First-principles data

| Crystal | Symmetry | Case | expt. | Theory | Remark | Result |
|---|---|---|---|---|---|---|
| ordered Ge0.25Si0.75 | R3m, No. 160 | +1% biaxial strain in the (0001) plane ({111} of the parent cubic lattice) | - | GFN1-xTB (tight binding) | - | calculated energy gap between occupied and unoccupied states 0.182 eV |
| LiAl | R-3m | under +2% of biaxial strain in the (111) plane | - | DFT (PBEsol) | - | electronic DOS in a window of about ±0.4 eV centered on the Fermi energy 0.172 states/eV per atom |
| Hf2Au | I4/mmm, No. 139 | niobium atom occupying a hafnium lattice site, doped with 10% niobium | - | DFT (PBE) | - | electronic DOS in a window of about ±0.4 eV centered on the Fermi energy 0.590 states/eV per atom |
| Ti4CrWN6 | C2/m, No. 12 | - | - | DFT-LDA | - | electronic DOS in a window of about ±0.4 eV centered on the Fermi energy 0.518 states/eV per atom; spin polarisation in the vicinity of the Fermi level 8.06 %; maximum atom-resolved spin moment 1.703 μ_B |
| MoCrAl | I4mm, No. 107 | (110) slab, slab thickness = 4.4 Å | - | DFT (PBE) | doubtful | mean nearest-neighbor separation 2.409 Å; extent of the slab's atomic coordinates along the surface normal 2.458 Å; minimum atomic pair distance r_min 2.270 Å |
| Sn3CGe2 | P3m1, No. 156 | (11-20) slab, slab thickness = 4.1 Å | - | DFT (PBE) | - | calculated energy band gap 0.42 eV |
| palladium | Fm-3m, No. 225 | (111) slab, slab thickness = 6.8 Å | - | DFT (PBE) | - | electronic DOS in a window of about ±0.2 eV centered on the Fermi energy 2.522 states/eV per atom |
| TiSiC2 | P3m1, No. 156 | neutral carbon on the silicon site (site 1 of 2), cell size N_atoms = 32 | - | r2SCAN meta-GGA | - | average nearest-neighbor outward relaxation at the defect site -0.178 Å; max. displacement of host atoms 0.181 Å |
| Fe3Co2Al | P4/mmm | - | - | DFT (PBEsol) | without LO-TO splitting | top zone-centre optical mode 335 cm^-1 |
| fluorite-type strontium difluoride | - | (111) slab, slab thickness = 10.1 Å | SrF2 (Fm-3m): ionisation energy 10.96 eV (printed as work function, Fermi energy plus half the gap) | PBEsol+D3(BJ) | - | E_vac − E_VBM 7.70 eV |
| ordered Sc0.5Ga0.5N | P3m1, No. 156 | - | - | HSE06 hybrid DFT | - | calculated min. direct gap 3.302 eV |
| AgLi3 | Fm-3m, No. 225 | - | - | PW91 | - | electronic DOS in a window of about ±0.4 eV centered on the Fermi energy 0.352 states/eV per atom |
| ZrTiVN3 | P3m1, No. 156 | chlorine atom occupying a nitrogen lattice site (next to 3 Ti and 3 V), doped with 16.7% chlorine | - | DFT-LDA | - | electronic DOS in a window of about ±0.4 eV centered on the Fermi energy 0.531 states/eV per atom |
| CoNiAl2 | P21, No. 4 | neutral nickel on the cobalt site, cell size N_atoms = 32 | - | r2SCAN meta-GGA | - | electronic DOS in a window of about ±0.4 eV centered on the Fermi energy 0.625 states/eV per atom |
| RbYS2 | R-3m, No. 166 | (11-20) slab, slab thickness = 4.1 Å | - | HSE06@PBE | - | conduction band minimum below the vacuum level 1.85 eV |
| ordered Ge0.75Si0.25O2 | C2, No. 5 | - | - | r2SCAN meta-GGA | - | formation energy -2.08 eV atom⁻¹ |
| Mg3Ni20B6 | Fm-3m, No. 225 | platinum atom occupying a nickel lattice site (14-fold site), site fraction 1/20 | - | RPBE | doubtful | electronic DOS in a window of about ±0.4 eV centered on the Fermi energy 0.739 states/eV per atom |
| Hf2ZrTa3N6 | P3m1, No. 156 | phosphorus atom occupying a nitrogen lattice site (site 6 of 6), site fraction 1/24 | - | DFT (PBEsol) | - | electronic DOS in a window of about ±0.4 eV centered on the Fermi energy 0.298 states/eV per atom |
| As2S3 | - | sheet | - | DFT-LDA | - | hole effective mass mh* harmonically averaged over directions 0.665 m_0 |
| LaIr2Si2 | I4/mmm, No. 139 | (100) slab, slab thickness = 6.2 Å | - | vdW-DF-cx | - | electronic DOS in a window of about ±0.2 eV centered on the Fermi energy 0.625 states/eV per atom |
| Heusler Co2FeSi | - | neutral iron on the cobalt site, 32-atom supercell, elemental reference states | - | DFT (PBEsol) | - | defect formation enthalpy ΔHf -0.22 eV |
| 3R-tungsten(IV) sulfide | R3m, No. 160 | freestanding sheet, 5-layer | WS2 (R3m): optical gap 1.95 eV (film, 1 layer, 295 K, micro-photoluminescence peak) | rVV10 | - | calculated energy band gap 0.88 eV |
| SnPt2Se6 | C2/m, No. 12 | freestanding sheet, 2-layer | - | DFT (PBE) | - | E_vac − E_VBM 5.07 eV |
| CoAg2Al3 | P3m1, No. 156 | germanium atom occupying an aluminum lattice site (site 3 of 3), site fraction 1/12 | - | DFT (PBE) | - | electronic DOS in a window of about ±0.4 eV centered on the Fermi energy 0.489 states/eV per atom; spin polarisation in the vicinity of the Fermi level -17.59 %; total spin moment ms of the cell 2.041 μ_B; maximum atom-resolved spin moment 0.530 μ_B |
| wurtzite CdTe | P63mc | Mn substituting for Cd, under +1.6% of biaxial strain in the (0001) plane, 12.5% Mn | - | PW91 | - | total spin moment ms of the cell 5 μ_B; maximum atom-resolved spin moment 4.407 μ_B |
| fcc platinum | - | (001) slab, slab thickness = 11.7 Å | Pt (fcc, Fm-3m): work function 5.65 eV (298 K) | DFT-LDA | - | workfunction 6.02 eV |
| MnP-type PdSi | Pnma | (001) surface, 6.1 Å film | - | DFT (PBEsol) | - | mean nearest-neighbor separation 2.409 Å; extent of the slab's atomic coordinates along the surface normal 4.890 Å; minimum atomic pair distance r_min 2.404 Å |
| Ga2NP | Pmn21, No. 31 | (100) slab, slab thickness = 7.0 Å | - | DFT (PBEsol) | - | surface energy σ 0.59 J/m^2 |
| In2GeSiO7 | Cm | Sb substituting for Ge, 1 in 4 | - | DFT (PBEsol) | - | calculated max. energy gap near EF 2.069 eV; calculated energy gap between occupied and unoccupied states 0.000 eV |
| VCoSi | Pnma, No. 62 | (010) slab, slab thickness = 3.5 Å | - | DFT (PBEsol) | - | surface energy σ 2.80 J/m^2 |
| ordered LiCl0.5Br0.5 | R-3m, No. 166 | neutral vacant lithium site, cell size N_atoms = 28 | - | DFT (PBE) | doubtful: the moment doesn't fit the electron count, so bands are partly filled on this k-mesh | total spin moment ms of the cell 0.650 μ_B; maximum atom-resolved spin moment 0.082 μ_B |
| ordered CaSe0.5Te0.5 | R3m, No. 160 | - | - | PET-OMat-S+D3(BJ) (machine-learned potential) | - | volume 38.5 A^3/atom |